rev-vdW-DF2 gives 2H-NbS2 (space group P63/mmc) (at 4 GPa) a volume of 18.2 Å³ per atom. PBE gives InCuO2 (space group R3m) (+0.75% uniaxial strain along [11-20]) a volume of 14.2 Å³ per atom. Experiment gives unstrained InCuO2 (R-3m) a volume of 13.60 Å³/atom (diffraction). PBEsol predicts that CdMnSe2 (space group Pm) has a volume of 25.7 Å³ per atom. PET-OMAD-S (machine-learned potential) gives Ge-II a volume of 18.3 Å³ per atom. In the lab, Ge (Fd-3m) shows a volume of 22.63 Å³/atom (298 K, diffraction). LDA gives Mn6IrNiN2 (space group P4/mmm) (at 2.5 GPa) a volume of 9.7 Å³ per atom. GFN1-xTB (tight binding) gives epsilon-CoSi (+3.6% biaxial strain in the (001) plane) a volume of 12.0 Å³ per atom. r2SCAN predicts that MAX-phase Nb2CGa has a volume of 14.4 Å³ per atom. PBEsol gives Zn4Cd3MgO8 (space group Pm) a volume of 13.4 Å³ per atom. PET-MAD-S 1.6 (machine-learned potential) gives NbKS2 (space group P63/mmc) a volume of 20.2 Å³ per atom. Experiment gives it a volume of 19.65 Å³/atom (diffraction). MACE-MPA-0 (machine-learned potential) gives PbBa2As2 (space group Cmc21) a volume of 35.1 Å³ per atom. MACE-MPA-0 (machine-learned potential) predicts that Ti2TaBa3O9 (space group P4/mmm) (+1% uniaxial strain along [110]) has a volume of 13.7 Å³ per atom. PET-OMAD-S (machine-learned potential) predicts that MgLi (space group P4/mmm) (remark: doubtful) has a volume of 19.8 Å³ per atom. PBEsol predicts that δ3-MoN (+2% biaxial strain in the (0001) plane) has a volume of 10.1 Å³ per atom. In the lab, unstrained MoN (P63mc) shows a volume of 10.01 Å³/atom (diffraction). rSCAN gives Ga4P3N (space group Cm) a volume of 18.1 Å³ per atom. LDA gives rock-salt CsCl a volume of 38.0 Å³ per atom. As measured, it has a volume of 43.24 Å³/atom (diffraction). r2SCAN gives Ti4S5TeSe2 (space group Cm) a volume of 21.6 Å³ per atom.